1. MgAg₂GeSe₄ (No. 82), +1.6% uniaxial strain parallel to [100]: B1WC calculated band gap 1.51 eV
2. GaSb (P42/mnm): GW (G0W0@HSE06) calculated smallest direct gap 1.057 eV [observed: GaSb (sphalerite, F-43m): band gap = 0.7 eV]
3. YNi (No. 11): HSEsol (remark: doubtful: it relaxed to a cell whose proportions differ from the given one's by over 8%) density of states within about 0.4 eV of the Fermi level 0.551 states/eV per atom
4. Mg₂Mn₃O₈ (No. 186): r2SCAN0 largest spin moment on one atom 2.759 μB
5. Be₂Zn₃CdSe₂Te₄ (No. 5), -2% uniaxial strain parallel to [100]: DFT-PBEsol lowest optical phonon at the zone centre (negative if imaginary) 42.91 cm⁻¹
6. CdHg2Zn2Te5 (Imm2): Stillinger-Weber (force field) (remark: without LO-TO splitting) highest zone-center phonon 267 cm-1
7. BaAuZn₂Ga (No. 44), under 2 GPa pressure: MACE-MPA-0 (machine-learned potential) volume 22.3 Å³/atom
8. Hf₂S (No. 194), +0.75% equibiaxial strain in (0001): rev-vdW-DF2 calculated band gap 0.00 eV
9. TiPtAuZn (I-4m2): vdW-DF formation energy -0.58 eV/atom
10. Sc₄Se₅S (No. 6): DFT-PBEsol (remark: doubtful) electron effective mass 0.72 m_e
11. CrCu₃Te₄ (No. 215): MS-B86bl formation energy -0.09 eV/atom
12. Cs₂MgPbSe₄ (No. 121): SevenNet-l3i5 (machine-learned potential) volume 36.7 Å³/atom
13. Ti₃Zn₂In (No. 123): DFT-HSE06 formation energy -0.16 eV/atom
14. NbFePt₂ (No. 123): DFT-r2SCAN magnetic moment 0.37 μB/atom
15. Mg₅Pd (No. 189): optB88-vdW density of states within about 0.2 eV of the Fermi level 0.363 states/eV per atom
16. AuS₂Br (No. 20): BEEF-vdW calculated band gap 1.05 eV
17. MgZnCuInS₄ (No. 82), shear strain of +6.75% between the [001] and [110] directions: DFT-r2SCAN (remark: doubtful) mean electronic relative permittivity 6.012, long-wavelength refractive index (mean over directions) 2.452
18. K4Cu4SeS3 (Imm2), -2.4% biaxial strain in the (010) plane: DFT-r2SCAN calculated band gap 0.69 eV
19. Ti₂PdRhZn₂In₂ (No. 115): DFT-PBEsol lowest optical phonon at the zone centre (negative if imaginary) -32.56 cm⁻¹
20. Zn₂Cd₂STe₃ (No. 5): DFT-r2SCAN volume 29.1 Å³/atom
21. Ni₄AgIn (No. 65): MACE-MPA-0 (machine-learned potential) (remark: without LO-TO splitting) highest zone-center phonon 222 cm-1
22. Zn₄S₃Se (No. 25): DFT-PBEsol static dielectric constant 9.4
23. CsK₂Cl₃ (No. 164): DFT-HSE06 calculated smallest direct gap 6.230 eV
24. Hf2ZrGa3Al6 (Fmmm), at 4 GPa: LAK density of states within about 0.4 eV of the Fermi level 0.273 states/eV per atom
25. InGaP₂ (No. 26): DFT-r2SCAN lowest optical phonon at the zone centre (negative if imaginary) 56.96 cm⁻¹, mean lattice thermal conductivity at 300 K 51.85 W/(m K), mean lattice thermal conductivity at 300 K with a single isotope of each element 53.38 W/(m K)
26. Ti₂Te (No. 194): DFT-PBEsol (remark: without LO-TO splitting) highest zone-center phonon 321 cm-1
27. AcSBr (No. 129), +2.4% uniaxial strain parallel to [001]: DFT-HSE06 calculated band gap 4.15 eV
28. MgIrAgAl (No. 216): rev-vdW-DF2 elastic constant C44 76.15 GPa, Poisson's ratio (Hill average) 0.354, longitudinal speed of sound in a polycrystal 4.531 km/s, transverse speed of sound in a polycrystal 2.154 km/s, elastic Debye temperature 290.7 K
29. SiO₂ (No. 182), +0.8% uniaxial strain parallel to [0001]: DFT-PBEsol volume 15.9 Å³/atom [observed: unstrained SiO2 (P3121): volume = 12.58 Å³/atom (diffraction)]
30. K2CdZnF6 (Fm-3m): DFT-r2SCAN (remark: doubtful) hole mass (harmonic mean over directions) 1.066 m_e
31. HfZrS₄ (No. 164), +2.25% equibiaxial strain in (0001): r2SCAN+D3(BJ) energy relative to the unstrained cell 11.52 meV/atom, mean in-plane stress, positive in tension 3.620 GPa
32. SrCo₂P₂ (No. 154): DFT-PBEsol formation energy -0.84 eV/atom